Calculated properties

PBEsol gives IrNiGeSi in Pmc21 a ΔHf of -0.47 eV atom⁻¹.

LAK predicts that Hf3In in Pm-3n has a ΔHf of -0.06 eV atom⁻¹.

PBEsol predicts that Ti6C in Cmmm, orthorhombic (in the unit cell of Ti6O) has a λ of 0.402 and an electronic mean free path at room temperature of 2.901 nm.

PBEsol predicts that SrCaGaSbO6 in I-4 (remark: doubtful: the cell and its end members may not have kept one structure) has a mixing energy relative to Sr2GaSbO6 and Ca2GaSbO6 in the I4/m structure of 2.956 meV per atom.

MACE-MPA-0 (machine-learned potential) predicts that HgSn2Pb2S5 in Cm, monoclinic (biaxially strained by +1.5% in the (010) plane, cell otherwise fixed) has a lowest ω_opt(Γ) (< 0 if imaginary) of 23.37 cm-1.

HSEsol gives SnInNi2 in P6_3/mmc, hexagonal an electronic density of states near the Fermi level (within about 0.2 eV) of 0.243 states/eV per atom.

r2SCAN gives Cd2Zn2Se3Te in Pm, monoclinic (remark: without LO-TO splitting) a highest Γ-point phonon frequency of 202 cm-1.

HSE06 predicts that Li2YBa in P4/mmm, tetragonal has an electronic density of states near the Fermi level (within about 0.4 eV) of 0.986 states/eV per atom and a Γ-point frequency of the computational cell's topmost phonon branch of 283.6 cm-1.

HSE06+D3 predicts that CO2 in Pnma, orthorhombic (at a pressure of 1 GPa) has a calculated band gap of 8.46 eV.

PET-OMat-S (machine-learned potential) predicts that BaTiN2 in I-42d has a volume per atom of 17.5 Å^3/atom.

r2SCAN predicts that TaLaO4 in P4/nbm, tetragonal has a volume per atom of 13.9 Å^3/atom. Experiment gives TaLaO4 (Cmc21) a volume of 13.63 Å³/atom (diffraction).

HSEsol+SOC gives InAu2Sb in Pm (+0.75% uniaxial strain along [010]) (remark: doubtful: it relaxed to a cell whose proportions differ from the given one's by over 8%) a volume per atom of 21.0 Å^3/atom.

r2SCAN predicts that InK2Br5 in C2, monoclinic has a lowest ω_opt(Γ) (< 0 if imaginary) of 29.17 cm-1.

HSE06 predicts that SnPb2MgSe4 in C2/m, monoclinic (at a pressure of 1 GPa) has a volume per atom of 26.2 Å^3/atom.

optB88-vdW gives MgCaAsBr in P4/nmm, tetragonal a harmonic mean of the directional hole effective masses of 0.968 m_e.

PBEsol predicts that ZnBa2Ge in R3m, rhombohedral has a lowest ω_opt(Γ) (< 0 if imaginary) of 53.03 cm-1.

r2SCAN predicts that MgAs2 in I4_122, tetragonal has a lattice parameter along the a axis of 7.937 Å, a lattice parameter c of 4.598 Å, a density ρ of 3.994 g/cm^3, a mean nearest-neighbour distance of 2.529 Å and a mean bond length at the Mg site for 4-fold coordination of 2.666 Å.

PBEsol predicts that Ru2MoW in I4/mmm, tetragonal has a directionally averaged resistivity–mean free path product of 4.477 10⁻¹⁶ Ω m², a resistivity–mean free path product in the basal plane of 4.169 10⁻¹⁶ Ω m², a c-axis resistivity scaling figure of merit (ρ0λ) of 5.253 10⁻¹⁶ Ω m², a νH of 0.312, a longitudinal wave velocity of the polycrystalline aggregate of 5.997 km s⁻¹ and a transverse acoustic velocity vT in polycrystalline form of 3.136 km s⁻¹.

HSE06 gives AuAgTi6 in Pm-3, cubic an electronic density of states near the Fermi level (within about 0.4 eV) of 0.691 states/eV per atom, a Γ-point frequency of the computational cell's topmost phonon branch of 315.1 cm-1 and a mixing energy relative to Ti3Au and Ti3Ag in the Pm-3n structure of 1.515 meV per atom.

PET-MAD-S 1.6 (machine-learned potential) gives Bi2O2S in Pnnm (+1% uniaxial strain along [001], other dimensions held) (remark: without LO-TO splitting) a highest Γ-point phonon frequency of 533 cm-1.

optB86b-vdW predicts that thortveitite-type In2Si2O7 (uniaxially strained by -2.4% along [010]) has a calculated band gap of 2.92 eV.

PET-OMAD-S (machine-learned potential) gives Mg2Ge2AsP3 in C2 a bulk modulus K of 63 GPa.

MACE-MPA-0 (machine-learned potential) gives zinc-blende CdTe in F-43m, cubic a volume per atom of 36.8 Å^3/atom. In experiments on it, the volume is 34.01 Å³/atom (diffraction).

r2SCAN predicts that Al3Ga3P2As4 in P3m1, trigonal has a ΔHf of -0.56 eV atom⁻¹.